First-principles data

GGA-PBEsol gives antiperovskite La₃InN an intrinsic resistivity at 300 K of 33.8 micro-ohm cm.

GGA-PBEsol gives B2 RuGa [Pm3̄m, #221] (+2% biaxial strain parallel to (110)) an intrinsic resistivity at 300 K of 14.4 micro-ohm cm.

GGA-PBEsol predicts that TiW2N3 [P-6m2] has an intrinsic resistivity at 300 K of 33.1 micro-ohm cm.

GGA-PBEsol gives L11 PtCu [R-3m] (+3% uniaxial strain along [0001]) an intrinsic resistivity at 300 K of 3.4 micro-ohm cm.

GGA-PBEsol gives rock salt TiC [Fm3̄m, #225] (uniaxially strained by -1.5% along [111]) an intrinsic resistivity at 300 K of 11.6 micro-ohm cm. In the lab, unstrained TiC (Fm-3m) shows a resistivity of 50 μΩ cm (293 K, density 4.5 g/cm3).

GGA-PBEsol predicts that rock-salt HfN [Fm-3m] (at 4.5 GPa) (remark: doubtful) has an intrinsic resistivity at 300 K of 10.4 micro-ohm cm. Measurements on HfN (cubic, Fm-3m) at ambient pressure find a resistivity of 33 μΩ cm (298 K).

GGA-PBEsol gives NiSi2 [Fm-3m] (at 5 GPa) an intrinsic resistivity at 300 K of 11.1 micro-ohm cm. As measured, NiSi2 (Fm-3m) at ambient pressure has a resistivity of 50 μΩ cm (approximate).

GGA-PBEsol gives white tin (Sn) (+4.5% biaxial strain parallel to (001)) an intrinsic resistivity at 300 K of 13.8 micro-ohm cm. Experimentally, unstrained Sn (body-centred tetragonal, I41/amd) has a resistivity of 11.4 μΩ cm.

r²SCAN predicts that B2 ZnY has an intrinsic resistivity at 300 K of 41.3 micro-ohm cm. In experiments on it, the resistivity is 30 μΩ cm (β' (ordered beta-brass type), single crystal, 298 K, approximate value).

GGA-PBEsol gives TiWN [P3m1] (on the lattice of TiWC) an intrinsic resistivity at 300 K of 17.0 micro-ohm cm.

GGA-PBEsol predicts that TaMoCO [P3m1, #156] has an intrinsic resistivity at 300 K of 65.3 micro-ohm cm.

GGA-PBEsol gives Al [Fm3̄m, #225] an intrinsic resistivity at 300 K of 2.4 micro-ohm cm. In experiments on it, the resistivity is 2.67 μΩ cm (fcc, 293 K).

GGA-PBEsol predicts that Ag3Sn [P-3m1] has an intrinsic resistivity at 300 K of 6.5 micro-ohm cm. Experimentally, Ag3Sn (Cu3Ti type (oP8), Pmmn) has a resistivity of 12.5 μΩ cm.

GGA-PBEsol predicts that Hf₂ZrTiN₄ [I4̄m2, #119] has an intrinsic resistivity at 300 K of 18.6 micro-ohm cm.

r²SCAN predicts that WC-type MoN [P6̄m2, #187] has an intrinsic resistivity at 300 K of 22.9 micro-ohm cm.

GGA-PBEsol predicts that γ-TiAl [P4/mmm, #123] (uniaxially strained by +2% along [110]) has an intrinsic resistivity at 300 K of 20.2 micro-ohm cm. In the lab, unstrained TiAl (phase not stated) shows a resistivity of 48.5 μΩ cm (fused sample).

GGA-PBEsol predicts that L12 ScPt₃ (uniaxially strained by +4.5% along [001]) has an intrinsic resistivity at 300 K of 17.8 micro-ohm cm.

GGA-PBEsol predicts that sudburyite (PdSb) [P63/mmc] (+2% biaxial strain in the (0001) plane) has an intrinsic resistivity at 300 K of 16.2 micro-ohm cm.

GGA-PBEsol gives AgGa [P-6m2] an intrinsic resistivity at 300 K of 9.7 micro-ohm cm.

GGA-PBEsol gives rock-salt TiN [Fm-3m] (+2% uniaxial strain along [111], other dimensions held) an intrinsic resistivity at 300 K of 15.8 micro-ohm cm. When unstrained TiN (Fm-3m) is measured, the resistivity is 25 μΩ cm (bulk).

GGA-PBEsol gives RuO2 [P42/mnm] (on the lattice of RhO2) an intrinsic resistivity at 300 K of 41.2 micro-ohm cm. Experiment gives unstrained RuO2 (P42/mnm) a resistivity of 35 μΩ cm.

GGA-PBEsol gives MoNb₂N₃ [P6̄m2, #187] an intrinsic resistivity at 300 K of 43.4 micro-ohm cm.

GGA-PBEsol gives PdTe2 [P-3m1] (+1.2% biaxial strain in the (0001) plane) an intrinsic resistivity at 300 K of 18.5 micro-ohm cm. Experimentally, unstrained PdTe2 (P-3m1) has a resistivity of 23 μΩ cm (single crystal, 295 K, electrical transport).

GGA-PBEsol gives Mo [Im-3m] (at 7.5 GPa) an intrinsic resistivity at 300 K of 4.8 micro-ohm cm. Experiment gives Mo (bcc, Im-3m) at ambient pressure a resistivity of 5 μΩ cm (298 K).

r²SCAN predicts that AlB2-type NbB₂ (uniaxially strained by -1% along [112̄0]) has an intrinsic resistivity at 300 K of 9.6 micro-ohm cm. Measurements on unstrained NbB2 (C32, hexagonal, P6/mmm) find a resistivity of 12 μΩ cm.

GGA-PBEsol gives delta-Al₃Ni₂ (uniaxially strained by +3% along [0001]) an intrinsic resistivity at 300 K of 5.5 micro-ohm cm.

GGA-PBEsol gives Ti₂AlB [P6₃/mmc, #194] (constrained to the Ti₂AlC lattice) an intrinsic resistivity at 300 K of 34.1 micro-ohm cm.

GGA-PBEsol predicts that 1T-LiTiS₂ [P3̄m1, #164] (+1.6% biaxial strain parallel to (112̄0), zero out-of-plane strain) has an intrinsic resistivity at 300 K of 89.5 micro-ohm cm.

r²SCAN predicts that hcp Mg (at p = 6 GPa) has an intrinsic resistivity at 300 K of 3.4 micro-ohm cm. Measurements on Mg (P63/mmc) at ambient pressure find a resistivity of 4.45 μΩ cm (99% purity).

GGA-PBEsol predicts that YAuSn [P63mc] (on the lattice of YAuGe) (remark: doubtful) has an intrinsic resistivity at 300 K of 40.2 micro-ohm cm.

GGA-PBEsol predicts that ZrRuPtSi₂ [I4̄m2, #119] has an intrinsic resistivity at 300 K of 19.7 micro-ohm cm.

GGA-PBEsol gives α-Ga (uniaxially strained by -1% along [100]) (remark: doubtful: the k-mesh, or the interpolation on it, may be too coarse) an intrinsic resistivity at 300 K of 12.7 micro-ohm cm. When unstrained Ga (Cmce) is measured, the resistivity is 13.7 μΩ cm (273 K).